At the PBE+D3(BJ) level, lithium gallium aluminum sulfide (Li₃Ga₂AlS₆) (space group C2/m) (remark: doubtful) shows an average electron effective mass of 0.50 mₑ.

According to r2SCAN+rVV10, silver replacing copper in La₂CuAl₇ intermetallic (space group P4mm) (1-in-4 replacement) has a N(E) within ~0.4 eV of E_F of 0.345 states/eV per atom.

According to PBEsol, a neutral vacant silicon site in ordered Sn₀.₂₅Si₀.₇₅C (space group P4̄3m) (vs. pure elements, 32 atoms/cell) has a ΔE_f of 7.58 eV.

At the PBE level, a neutral Nb vacancy in NbW2 (space group I4/mmm) (under -1.6% of biaxial strain in the (001) plane, 27-atom cell, Nb-rich) shows a ΔE_f of 4.62 eV.

According to PBE, strontium titanium tin oxide (Sr₂TiSnO₆) (space group Fm3̄m) has a mass density of 5.586 g/cc, a mean distance to the closest neighbouring atom of 2.151 angstrom, a unit cell dimension a of 8.045 angstrom, a mean bond length at the Ti site for 6-fold coordination of 1.966 angstrom and a mean bond length at the Sn site for 6-fold coordination of 2.056 angstrom.

At the PBE+D3(BJ) level, TiBr₃Cl (space group P2) (remark: doubtful) shows a hole eff. mass (directional harmonic avg.) of 1.609 mₑ.

At the HSE06@PBE level, rhombohedral LiNbO₃(112̄0) surface (space group R3c) (thickness t = 10.3 Å) shows an E_vac − E_VBM of 8.14 eV.

At the PBEsol level, the (112̄0) surface plane of platinum cobalt silicide (PtCoSi₄) (space group R3̄m) (thickness t = 3.9 Å) shows a N(E) within ~0.2 eV of E_F of 0.425 states/eV per atom.

According to PBE, the (010) surface plane of brookite (TiO₂) (thickness t = 9.3 Å) has a mean distance to the closest neighbouring atom of 1.851 angstrom, a film thickness (nucleus to nucleus) of 8.893 angstrom and a minimum interatomic distance of 1.792 angstrom.

At the PET-OMat-S (machine-learned potential) level, the (010) surface of InGaAs2 (space group Cm) (10.5 Å film) shows a surface formation energy of 0.47 J/m^2.

According to r2SCAN+rVV10, cobalt replacing copper (site 1 of 2) in orthorhombic Cu₃AsS₄ (1-in-12 replacement) has a total magnetization of the cell of 2.095 Bohr magnetons and a largest local spin magnetic moment μ_spin of 2.037 Bohr magnetons.

At the r2SCAN level, HfTiSi4 (space group Amm2) shows a N(E) within ~0.4 eV of E_F of 0.243 states/eV per atom.

According to PBE, the (110) surface plane of lithium titanium oxide (LiTiO₂) (space group P4/mmm) (thickness t = 8.4 Å) has a N(E) within ~0.2 eV of E_F of 0.271 states/eV per atom.

According to HSE06@PBE, rock-salt RbH (space group Fm-3m) has a calculated band gap of 3.87 eV. Experiment gives it an optical gap of 4.91 eV (at an unstated temperature, by optical transmission).

At the PET-OMat-S+D3(BJ) (machine-learned potential) level, neutral sulfur on the antimony site in Sb₂S₃ (space group R3̄m) (S-rich chemical potentials, 35 atoms per supercell, biaxial ε_∥ = +1.5% in (0001)) shows a ΔE_f of 0.99 eV.

According to LDA, GeSb₂SeTe₃ (space group R3m) has a bulk modulus B_0 of 43 GPa.

According to HSE06@PBE, the (001) surface of Na3AsS4 (space group P-421c) (18.0 Å film) has an E_vac − E_CBM of 3.92 eV.

At the PBE+D3(BJ) level, bismuth replacing tin in ZrSnS₂Se₂ (space group P3m1) (1-in-4 replacement) shows a calculated HOMO-LUMO energy gap ΔE_HL of 0.000 eV.

At the LDA level, a two-dimensional crystal of β-MgCl₂ (space group P3̄m1) (3 ML) shows an E_vac − E_VBM of 8.46 eV.

According to LDA, ordered Mg₀.₅Zn₀.₅O(010) surface (space group Cm) (thickness t = 6.6 Å) has an E_vac − E_CBM of 4.09 eV.

At the HSE06 level, a two-dimensional crystal of BiSbSe₃ shows a calculated band gap of 1.11 eV.

According to PBEsol, MoGeSi(100) surface (space group I4mm) (thickness t = 6.5 Å) has a surface formation energy of 2.58 J/m^2.

According to LDA, the (001) surface plane of Ti₃CuAl₂ intermetallic (space group P2/m) (thickness t = 20.4 Å) (remark: doubtful) has a work function of 4.62 eV.

At the PBE level, the (100) surface plane of lutetium indium oxide (LuInO₃) (space group C2/m) (thickness t = 11.7 Å) shows an E_vac − E_CBM of 4.17 eV.

At the PBE level, the (0001) surface plane of Hg₃Li intermetallic (space group P6₃/mmc) (thickness t = 4.8 Å) (remark: doubtful) shows a N(E) within ~0.2 eV of E_F of 0.604 states/eV per atom.

According to PET-OMat-S (machine-learned potential), Ga₂Al₂P₃N (space group Fmm2) has a formation energy per atom of -0.54 eV/atom.

According to r2SCAN, Cd₃Se₂S (space group Cc) has a volume of 27.6 Å³ per atom.

At the r2SCAN level, PdCoNi₅AgIn₄ (space group Pmm2) shows a net spin moment of 0.23 μB per atom.

At the PBEsol level, a neutral H interstitial in In2Ga2PAs3 (space group R3m) (32-atom cell) shows a largest host-atom relaxation distance of 0.564 angstrom.

According to LDA, sulfur replacing nitrogen in w-AlN (1-in-18 replacement) has an energy of substitution of 4.77 eV.

At the PET-OMat-S (machine-learned potential) level, Zr4NbN5 (space group C2/m) shows a bulk modulus B_0 of 247 GPa.

At the WC level, a two-dimensional crystal of In₂Ga₄Se₃Te₂S (remark: doubtful) shows an E_vac − E_VBM of 5.41 eV.